First-principles data

rMGGAC predicts that rhombohedral BN (uniaxial strain ε = -3% along [11-20]) has a calculated smallest direct gap of 5.880 eV. Experiment gives BN (hexagonal (layered), P63/mmc) a smallest direct gap of 6.42 eV (film, 300 K, photocurrent excitation spectroscopy).